compound  symmetry  case  method  remark  result  lab value
RbY(TeO3)2  Pnma  on the r2SCAN structure  evGW0  -  theoretical band gap 5.6 eV  -
cementite (Fe3C)  Pnma  -  HSEsol  -  lattice constant a 5.227 Å; lattice constant b 6.385 Å; lattice constant c 4.695 Å  a = 5.092, b = 6.741, c = 4.527 Å (diffraction, on the paper's own axes)
β-GeS2  P21/c  -  hybrid DFT (HSE06)  -  volume 30 Å³/atom  volume = 25.78 Å³/atom (diffraction)
K4Nb2S11  Pca21  on the r2SCAN+rVV10 structure  G0W0@r²SCAN  -  theoretical least direct gap 2.87 eV  -
malayaite (SnCaSiO5)  -  -  r²SCAN+D3  -  energy of formation -2.8 eV/atom  -
RbSn2Br5  I4/mcm  -  optB86b-vdW  -  lattice constant a 8.337 Å; lattice constant c 14.520 Å  a = 8.433, c = 14.735 Å (tetragonal, (NH4)Pb2Br5 type, 295 K, neutron powder diffraction)
A15 V3Ge  Pm-3n  -  rev-vdW-DF2  -  lattice constant a 4.732 Å  a = 4.769 Å (beta-W type (A15), X-ray diffraction)
thortveitite-type Mn2P2O7  C2/m  -  r²SCAN, with HSE06's ε∞  -  static permittivity 9  static permittivity = 7.34 (ceramic, microwave frequency)
orthorhombic Ta2CaO6  -  -  hybrid DFT (HSE06)  -  static permittivity 41  Ta2CaO6 (phase not stated): static permittivity = 21.2 (ceramic, microwave frequency)
Be4Si2O7(OH)2  Cmc21  on the r2SCAN structure  RPA  Reuss's bound; only a stand-in for this quantity  bulk modulus 80 GPa  bulk modulus = 72 GPa (bertrandite, high-pressure X-ray diffraction)
inverse spinel Fe2MgO4  Imma  -  DFT (PBEsol)  -  spin moment of Fe 3.23 μB  Fe2MgO4 (spinel, Fd-3m): ordered moment = 2.48 μB (for Fe, Fe3+ on octahedral B site, 14 mol% Mg on A sites, neutron diffraction)
SnGeS3  P21/c  -  RPBE  it relaxed far from the starting structure  energy of formation -0.4 eV/atom  -
FeSi-type OsSi  P213  -  hybrid DFT (HSE06)  -  energy of formation -0.5 eV/atom  formation enthalpy = -65.2 kJ/mol (298 K)
ZrTe3O8  Ia-3  -  HSE06+D3  -  volume 14 Å³/atom  volume = 15.06 Å³/atom (293 K, diffraction)
FeCr2O4  Fd-3m  -  r²SCAN+D3  D3 may have made this false; in its own antiferromagnetic order  net moment 0.0 μB/atom  saturation moment per atom = 0.11 μB (spinel)
NiSO4  Cmcm  -  PBE0  -  theoretical band gap 5.8 eV  -
bismuthinite (Bi2S3)  -  -  B3LYP  -  highest phonon at Γ with LO-TO splitting 309 cm⁻¹  -
RbScSe2O6  P63mc  -  B3LYP  -  theoretical band gap 6.2 eV  optical gap = 4.9 eV (298 K, UV-vis diffuse reflectance)
Zn4Si2O7(OH)2·H2O  Imm2  -  MS2  -  elastic constant C33 120 GPa; elastic constant C44 16.8 GPa; elastic constant C66 22.1 GPa  -
rock-salt LaS  -  -  RPBE  without LO-TO splitting  top optical phonon 241 cm-1  -
BiTeI  P3m1  -  r²SCAN-L  -  lattice constant a 4.397 Å; lattice constant c 7.279 Å  a = 4.336, c = 6.84 Å
CsCuZrS3  Cmcm  -  DFT (r2SCAN)  -  energy of formation -1.5 eV/atom  -
orthorhombic EuF3  -  -  DFT (PBE)  -  spin moment of Eu 5.94 μB  -
V6O13  C2/m  -  PBE+U  -  net moment 0.2 μB/atom  -